With r2SCAN+D3(BJ), we obtain for tetragonal GaInLi<sub>2</sub>Te<sub>4</sub> (I-4, #82) a volume per atom of 30.9 Å³ per atom.
With HSE06, we obtain for rhombohedral InNa<sub>2</sub>AsI<sub>6</sub> (R3, #146) a volume per atom of 39.8 Å³ per atom.
With LDA, we obtain for Cu3Au-type MnNi<sub>3</sub> a density of electronic states g(E) within roughly 0.2 eV on either side of the Fermi level of 1.290 states/eV per atom, a spin polarization near E<sub>F</sub> of 24.31 % and a largest local magnetic moment (spin contribution) of 2.781 μ_B. Measurements on MnNi3 (Pm-3m) find an ordered moment of 3.18 μB (for Mn, ordered alloy, average Mn moment).
With SG4, we obtain for monoclinic Hg<sub>3</sub>MgS<sub>2</sub>Te<sub>2</sub> (Pm, #6) (biaxially strained by +1.6% in the (001) plane) a theoretical VBM–CBM gap of 0.00 eV.
With HISS+SOC, we obtain for elpasolite LuNaCs<sub>2</sub>F<sub>6</sub> a theoretical VBM–CBM gap of 9.76 eV.
With AM05+SOC, we obtain for tetragonal Au<sub>2</sub>Nb<sub>3</sub> (I4/mmm, #139) (uniaxial strain ε = +3% along [100]) a density of electronic states g(E) within roughly 0.2 eV on either side of the Fermi level of 0.694 states/eV per atom.
With SevenNet-l3i5 (machine-learned potential), we obtain for triclinic GaLa<sub>7</sub>O<sub>12</sub> (P1, #1) a heat of formation of -3.17 eV atom⁻¹.
Calculations on HfAsBi (P4/nmm) with LDA (remark: doubtful) yield a density of electronic states g(E) within roughly 0.4 eV on either side of the Fermi level of 0.231 states/eV per atom.
With BLYP, we obtain for orthorhombic GaZn<sub>3</sub>Ti<sub>2</sub> (Pmm2, #25) a volume per atom of 15.8 Å³ per atom.
With PET-OMAD-S (machine-learned potential), we obtain for rhombohedral cesium tin tribromide (R-3c, #167) a highest Gamma-point phonon wavenumber of the calculated cell of 152.9 1/cm.
Calculations on tetragonal ordered Cd<sub>0.5</sub>Hg<sub>0.5</sub>S (P-4m2, #115) (under 8 GPa pressure) with PBEsol (remark: without LO-TO splitting) yield a maximum zone-center phonon frequency (no LO-TO splitting) of 322 1/cm.
With r2SCAN, we obtain for tetragonal CuPd<sub>2</sub>Mg<sub>3</sub> (P4/mmm, #123) (remark: doubtful) a Drude ħω_p (ab-plane component) of 7.015 eV.
Calculations on Y2Rh2PbSi (Imma) with PBEsol yield a heat of formation of -0.77 eV atom⁻¹.
With LDA, we obtain for Au4SnSb (C2/m) (remark: doubtful: it includes the strain energy of another functional's geometry) a heat of formation of -0.01 eV atom⁻¹.
Calculations on monoclinic Bi<sub>2</sub>Ti<sub>4</sub>SbAs<sub>5</sub> (Pm, #6) with PET-MAD-S 1.6 (machine-learned potential) yield a Hill-averaged shear modulus G<sub>H</sub> of 49.51 GPa, a Hill-averaged Young's modulus of 126.7 GPa, a highest Gamma-point phonon wavenumber of the calculated cell of 290.4 1/cm, a ΔE<sub>mix</sub> vs. Fmm2 Ti<sub>2</sub>BiSb<sub>3</sub> and Fmm2 Ti<sub>2</sub>BiAs<sub>3</sub> of 8.734 meV per atom, a VRH Poisson's ratio of 0.280 and a speed of sound (longitudinal, polycrystalline) of 4.560 km/s.
With PET-OMat-S (machine-learned potential), we obtain for tetragonal AlCu<sub>2</sub>Ag (I-4m2, #119) a Hill-averaged shear modulus G<sub>H</sub> of 29.49 GPa, a Hill-averaged Young's modulus of 81.61 GPa, a second-order elastic constant C<sub>11</sub> of 135.1 GPa, a second-order elastic constant C<sub>12</sub> of 128.7 GPa, a second-order elastic constant C<sub>13</sub> of 92.64 GPa and a second-order elastic constant C<sub>33</sub> of 155.3 GPa.
With HSE06, we obtain for orthorhombic GaIn<sub>3</sub>P<sub>2</sub>As<sub>2</sub> (Amm2, #38) (+2.25% shear deformation between [100] and [010]) (remark: doubtful: the differences between the cells may be largely numerical noise or rounding; without LO-TO splitting) a maximum zone-center phonon frequency (no LO-TO splitting) of 332 1/cm.
Calculations on trigonal TlCdKCl<sub>6</sub> (P312, #149) with GW (G0W0@HSE06) yield a theoretical smallest valence-to-conduction band gap at the same k-point of 5.265 eV.
Calculations on tetragonal tantalum monosulfide (I4<sub>1</sub>md, #109) with SCAN+rVV10 yield a density of electronic states g(E) within roughly 0.2 eV on either side of the Fermi level of 0.444 states/eV per atom and a ⟨v<sub>F</sub>⟩ of 5.571 10⁵ m/s.
With HSE06, we obtain for rhombohedral Rh<sub>3</sub>Ca<sub>2</sub>Sb (R-3m, #166) (keeping the Ca<sub>2</sub>Rh<sub>3</sub>As lattice) a density of electronic states g(E) within roughly 0.2 eV on either side of the Fermi level of 0.382 states/eV per atom.
With LDA, we obtain for CrVO4-type InPO4 (Cmcm) a volume per atom of 11.8 Å³ per atom. When it is measured, the volume is 11.75 Å³/atom (diffraction).
With r2SCAN, we obtain for monoclinic Si<sub>6</sub>CSn<sub>3</sub>Ge<sub>2</sub> (C2, #5) a density of electronic states g(E) within roughly 0.4 eV on either side of the Fermi level of 0.066 states/eV per atom, a highest Gamma-point phonon wavenumber of the calculated cell of 625.4 1/cm and a ΔE<sub>mix</sub> vs. C2 Si<sub>6</sub>CGe<sub>5</sub> and C2 Si<sub>6</sub>CSn<sub>5</sub> of 56.84 meV per atom.
With HISS+SOC, we obtain for Cs2AuAs (Cmcm) (at 2 GPa) a theoretical VBM–CBM gap of 1.37 eV.
Calculations on hexagonal Ni<sub>6</sub>Ge<sub>2</sub>Si (P-62m, #189) ((0001)-plane biaxial strain: +2%, cell clamped out of plane) with PBEsol yield a phonon resistivity ρ<sub>ph</sub> perpendicular to c at T = 300 K of 20.77 uOhm cm, a phonon-limited resistivity along the c axis at 300 K of 14.56 uOhm cm, an electron-phonon mass enhancement parameter λ of 0.246 and an electronic MFP λ<sub>e</sub> (T = 300 K) of 9.320 nm.
Calculations on SrMg2Sb2O8 (R-3) (on the lattice of SrMg2P2O8) with r2SCAN yield a mean NN distance of 1.937 Å and an avg. NN distance at the Sb site (4 neighbors) of 1.848 Å.
Calculations on tetragonal CoMg<sub>5</sub> (P4/mmm, #123) with MS-B86bl yield a density of electronic states g(E) within roughly 0.2 eV on either side of the Fermi level of 0.435 states/eV per atom.
With r2SCAN, we obtain for Sc2S2O6ClF (Pm) (on the lattice of Sc2Se2O6ClF) (remark: without LO-TO splitting) a maximum zone-center phonon frequency (no LO-TO splitting) of 1021 1/cm.
With HSE06, we obtain for SrGeF6 (Fm-3m) (remark: doubtful: two programs disagree under PBEsol) a theoretical smallest valence-to-conduction band gap at the same k-point of 8.660 eV.
Calculations on orthorhombic PbGa<sub>2</sub>MgN<sub>4</sub> (Pmm2, #25) with r2SCAN yield a theoretical VBM–CBM gap of 0.31 eV.
With BLYP, we obtain for cubic SrBa<sub>2</sub>SO<sub>6</sub> (Fm-3m, #225) (remark: doubtful: it includes the strain energy of another functional's geometry) a heat of formation of -2.12 eV atom⁻¹.
Calculations on cubic PtScAs (F-43m, #216) with PBEsol yield a frequency of the lowest Γ-point optical mode (negative values denote imaginary frequencies) of 161.2 1/cm.
Calculations on CsKAg2ZrS4 (P2) (+2.4% biaxial strain in the (010) plane) with DD-RSH-CAM yield a theoretical VBM–CBM gap of 3.76 eV.